First-principles data

| crystal | space group | system | method | remark | highest zone-center phonon frequency [cm-1] | experiment |
|---|---|---|---|---|---|---|
| rhombohedral Mg2SSe4Zn3 | R3m | +1.6% biaxial strain in the (10-10) plane, other dimensions held | PET-OMat-S (machine-learned potential) | without LO-TO splitting | 312 | - |
| tetragonal fluorine (F) | I4/m | - | PET-OMat-S+D3(BJ) (machine-learned potential) | without LO-TO splitting | 977 | - |
| Cd3Zn2Se2Te3 | Imm2 | +1% biaxial strain in the (010) plane | Stillinger-Weber (force field) | without LO-TO splitting | 302 | - |
| tetradymite-type Sb2SeTe2 | R-3m | +4.5% shear strain between [1-100] and [0001] | PET-OMAD-S+D3(BJ) (machine-learned potential) | without LO-TO splitting | 176 | unstrained Sb2SeTe2 (rhombohedral tetradymite-type, R-3m): highest zone-centre phonon = 168 cm⁻¹ (300 K, polarised micro-Raman) |
| CdZnGa6 | P4/mmm | - | PET-OMat-S (machine-learned potential) | without LO-TO splitting | 139 | - |
| Ta4W | R-3m | -1.5% uniaxial strain along [11-20] | EAM (force field) | without LO-TO splitting | 164 | - |
| orthorhombic HfN4WZr2 | Pmm2 | - | SevenNet-0 (machine-learned potential) | without LO-TO splitting | 616 | - |
| tetragonal AlAs8Ga3In4 | P-4m2 | - | DFT-PBEsol | without LO-TO splitting | 354 | - |
| tetragonal Co2Ge2Y | I4/mmm | +3% biaxial strain in the (001) plane, other dimensions held | BEEF-vdW | without LO-TO splitting | 261 | - |
| Zn3PI3 | Pm | - | DFT-PBEsol | without LO-TO splitting | 383 | - |
| rhombohedral Al5AsSb4 | R3m | - | PET-MAD-S 1.6 (machine-learned potential) | without LO-TO splitting | 355 | - |
| cubic CsLiO4Te | F-43m | - | r2SCAN+D4 | without LO-TO splitting | 867 | - |